{"compound": "trigonal ZrMoN₂", "space_group": "P3̄m1, trigonal", "method": "PBE", "remark": "doubtful", "density of states within about 0.2 eV of the Fermi level [states/eV per atom]": 0.324}
{"compound": "monoclinic SbGaSe₂Te", "space_group": "Cm, monoclinic", "system": "[001] axis strained uniaxially by +3.6%", "method": "LDA", "density of states within about 0.2 eV of the Fermi level [states/eV per atom]": 0.179}
{"compound": "rhombohedral CaY₂CrO₆", "space_group": "R3̄, rhombohedral", "method": "AM05", "density of states within about 0.2 eV of the Fermi level [states/eV per atom]": 0.563, "spin polarisation near the Fermi level [%]": 100, "largest spin moment on one atom [μB]": 1.912}
{"compound": "tetragonal EuNi₂Ge₂", "space_group": "I4/mmm, tetragonal", "method": "revPBE", "remark": "doubtful", "density of states within about 0.2 eV of the Fermi level [states/eV per atom]": 1.285, "spin polarisation near the Fermi level [%]": 43.97}
{"compound": "PtBi2", "space_group": "P-3m1", "system": "started as C2/m", "method": "PBEsol", "density of states within about 0.2 eV of the Fermi level [states/eV per atom]": 0.613, "energy relative to the Pa-3 structure [meV/atom]": 44.76}
{"compound": "Fe6CoNi", "space_group": "Amm2", "system": "-0.5% biaxial strain in the (001) plane", "method": "vdW-DF", "density of states within about 0.2 eV of the Fermi level [states/eV per atom]": 0.958, "spin polarisation near the Fermi level [%]": -35.71, "largest spin moment on one atom [μB]": 2.517}
{"compound": "tetragonal Fe₄CoPt₃", "space_group": "I4/mmm, tetragonal", "system": "+1.2% isotropic strain within the (001) plane", "method": "PBE", "density of states within about 0.2 eV of the Fermi level [states/eV per atom]": 0.876, "spin polarisation near the Fermi level [%]": -61.90, "largest spin moment on one atom [μB]": 2.870, "mean in-plane stress, positive in tension [GPa]": 2.441}
{"compound": "Mn3Al", "space_group": "I4/mmm", "system": "+2% biaxial strain in the (001) plane, other dimensions held", "method": "optB86b-vdW", "density of states within about 0.2 eV of the Fermi level [states/eV per atom]": 0.977, "mean Fermi velocity [10⁵ m/s]": 2.487, "spin polarisation near the Fermi level [%]": -50.97, "largest spin moment on one atom [μB]": 2.661, "energy relative to the unstrained cell [meV/atom]": 9.190, "mean in-plane stress, positive in tension [GPa]": 5.821}
{"compound": "RuNiAl2", "space_group": "P4/mmm", "system": "-1% uniaxial strain along [100]", "method": "PBE", "density of states within about 0.2 eV of the Fermi level [states/eV per atom]": 0.346, "mean Fermi velocity [10⁵ m/s]": 5.334}
{"compound": "B19 WIr", "system": "strained +1.12% in shear between [001] and [010]", "method": "PBEsol", "density of states within about 0.2 eV of the Fermi level [states/eV per atom]": 0.611, "mean Fermi velocity [10⁵ m/s]": 5.815, "energy relative to the unstrained cell [meV/atom]": 1.000, "shear stress [GPa]": 1.923}
{"compound": "Cu3Ti-type Cu₃Sn", "system": "under biaxial strain of +2.4% in the (001) plane, other dimensions fixed", "method": "PBE", "density of states within about 0.2 eV of the Fermi level [states/eV per atom]": 0.272}
{"compound": "fcc Cu", "method": "PBEsol", "density of states within about 0.2 eV of the Fermi level [states/eV per atom]": 0.303, "mean Fermi velocity [10⁵ m/s]": 10.73, "shear modulus (Hill average) [GPa]": 60.67, "Young's modulus (Hill average) [GPa]": 162.9, "elastic constant C11 [GPa]": 214.6, "elastic constant C12 [GPa]": 151.7, "measured": "shear modulus 45 GPa (291 K), Young's modulus 125 GPa (fcc), C11 168 GPa (fcc, single crystal), C12 121 GPa (fcc, single crystal)"}
{"compound": "monoclinic HfTiSiGe", "space_group": "Pm, monoclinic", "method": "r2SCAN+rVV10", "density of states within about 0.2 eV of the Fermi level [states/eV per atom]": 0.224}
{"compound": "cubic In₂CuSn", "space_group": "Fm3̄m, cubic", "method": "PBEsol", "remark": "doubtful", "density of states within about 0.2 eV of the Fermi level [states/eV per atom]": 0.545, "mean Fermi velocity [10⁵ m/s]": 8.017}
{"compound": "cubic NiV₂", "space_group": "Fm3̄m, cubic", "method": "PBE", "density of states within about 0.2 eV of the Fermi level [states/eV per atom]": 1.926, "elastic constant C11 [GPa]": 183.6, "elastic constant C12 [GPa]": 145.2, "elastic constant C44 [GPa]": -6.27}
{"compound": "Co2RhAl3", "space_group": "P4/mmm", "method": "PBE", "density of states within about 0.2 eV of the Fermi level [states/eV per atom]": 0.391, "spin polarisation near the Fermi level [%]": 31.56, "largest spin moment on one atom [μB]": 0.208, "Drude plasma energy (mean over directions) [eV]": 3.776, "Drude plasma energy (in the basal plane) [eV]": 3.996, "Drude plasma energy (along c) [eV]": 3.294}
{"compound": "trigonal GeSe₂", "space_group": "P3̄m1, trigonal", "method": "vdW-DF-cx", "density of states within about 0.2 eV of the Fermi level [states/eV per atom]": 0.283, "mean Fermi velocity [10⁵ m/s]": 3.596, "shear modulus (Hill average) [GPa]": 20.05, "Young's modulus (Hill average) [GPa]": 52.15, "elastic constant C11 [GPa]": 113.1, "elastic constant C12 [GPa]": 38.73, "measured": "GeSe2 (amorphous): shear modulus 11 GPa, Young's modulus 27.5 GPa"}
{"compound": "Al4NPSb2", "space_group": "R3m", "system": "at 0.5 GPa", "method": "r2SCAN", "density of states within about 0.2 eV of the Fermi level [states/eV per atom]": 0.093}
{"compound": "tetragonal Ga₂O₃", "space_group": "P4̄m2, tetragonal", "method": "r2SCAN", "density of states within about 0.2 eV of the Fermi level [states/eV per atom]": 0.113}
{"compound": "tetragonal Pb₂ZrNbO₆", "space_group": "P4/mmm, tetragonal", "method": "PBEsol", "density of states within about 0.2 eV of the Fermi level [states/eV per atom]": 0.357}
{"compound": "monoclinic NbWMo₂", "space_group": "Pm, monoclinic", "system": "under biaxial strain of +2% in the (001) plane, other dimensions fixed", "method": "PBEsol", "density of states within about 0.2 eV of the Fermi level [states/eV per atom]": 0.448, "mean in-plane stress, positive in tension [GPa]": 10.91}
{"compound": "hexagonal Ti₂P₄Te", "space_group": "P6̄m2, hexagonal", "method": "r2SCAN", "density of states within about 0.2 eV of the Fermi level [states/eV per atom]": 0.452}
{"compound": "Co", "space_group": "Fm-3m", "method": "r2SCAN", "density of states within about 0.2 eV of the Fermi level [states/eV per atom]": 0.660, "mean Fermi velocity [10⁵ m/s]": 5.401, "spin polarisation near the Fermi level [%]": -60.76, "largest spin moment on one atom [μB]": 1.946, "measured": "Co (cubic close-packed (fcc), nanocrystalline, Fm-3m): ordered moment 1.8 μB (film, 21.6 nm, for Co, 300 K, SQUID magnetometry)"}
{"compound": "cubic Li₂RhAl", "space_group": "F4̄3m, cubic", "system": "under uniaxial strain of +3.6% in the [110] direction, other dimensions fixed", "method": "vdW-DF", "density of states within about 0.2 eV of the Fermi level [states/eV per atom]": 0.359, "mean Fermi velocity [10⁵ m/s]": 7.215, "uniaxial stress, positive in tension [GPa]": 4.255}
{"compound": "orthorhombic Sb₂RuFeO₆", "space_group": "Pmm2, orthorhombic", "method": "PBEsol", "remark": "doubtful", "density of states within about 0.2 eV of the Fermi level [states/eV per atom]": 0.355, "spin polarisation near the Fermi level [%]": -56.97, "largest spin moment on one atom [μB]": 3.458}
{"compound": "TaS₂", "system": "atomically thin sheet, biaxial in-plane strain ε = -0.75%", "method": "PBEsol", "density of states within about 0.2 eV of the Fermi level [states/eV per atom]": 0.722, "energy relative to the unstrained cell [meV/atom]": 1.879, "mean in-plane stress, positive in tension [N/m]": -1.279}
{"compound": "monoclinic CoNi₃GeSi₃", "space_group": "Pm, monoclinic", "system": "+2% isotropic strain within the (010) plane", "method": "PBEsol", "density of states within about 0.2 eV of the Fermi level [states/eV per atom]": 0.301, "energy relative to the unstrained cell [meV/atom]": 2.443, "mean in-plane stress, positive in tension [GPa]": 1.547}
{"compound": "NbCrCN", "space_group": "P3m1", "method": "PBE", "density of states within about 0.2 eV of the Fermi level [states/eV per atom]": 0.235, "mean Fermi velocity [10⁵ m/s]": 2.598, "shear modulus (Hill average) [GPa]": 202.9, "Young's modulus (Hill average) [GPa]": 501.3, "elastic constant C11 [GPa]": 533.5, "elastic constant C12 [GPa]": 198.7}
{"compound": "WC", "space_group": "R3m", "method": "PBEsol", "density of states within about 0.2 eV of the Fermi level [states/eV per atom]": 0.421, "mean Fermi velocity [10⁵ m/s]": 4.493}
{"compound": "tetragonal NaPd₃", "space_group": "I4/mmm, tetragonal", "system": "+1% isotropic strain within the (001) plane", "method": "LDA", "density of states within about 0.2 eV of the Fermi level [states/eV per atom]": 1.206, "mean Fermi velocity [10⁵ m/s]": 1.995}
{"compound": "cubic Sn", "space_group": "Ia3̄, cubic", "method": "PBEsol", "density of states within about 0.2 eV of the Fermi level [states/eV per atom]": 0.302}
{"compound": "orthorhombic NbCr₂Si₆", "space_group": "C222, orthorhombic", "system": "+1% isotropic strain within the (001) plane", "method": "LDA", "density of states within about 0.2 eV of the Fermi level [states/eV per atom]": 0.435}